{"formula": "trigonal BaLaZn2Si2", "sg": "P-3m1", "case": "rubidium dopant on a barium site, dopant: Rb, 25%", "xc": "HSE06", "DOS within ~0.4 eV of EF [states/eV per atom]": 0.358}
{"formula": "trigonal CsScMnBr6", "sg": "P312", "xc": "HSE06", "volume per atom [A^3/atom]": 38}
{"formula": "WSSe", "sg": "Pnnm", "case": "neutral W vacancy, 24-atom cell", "xc": "DD-RSH-CAM", "calculated largest gap near EF [eV]": 0.311, "calculated E_LUMO − E_HOMO [eV]": 0.311, "observed": "WSSe (P3m1): optical gap 1.89 eV (film, 1 layer, 4 K, reflectance contrast and photoluminescence)"}
{"formula": "Hf2PdSi2", "sg": "C2/m", "xc": "r²SCAN-L", "DOS within ~0.2 eV of EF [states/eV per atom]": 0.394}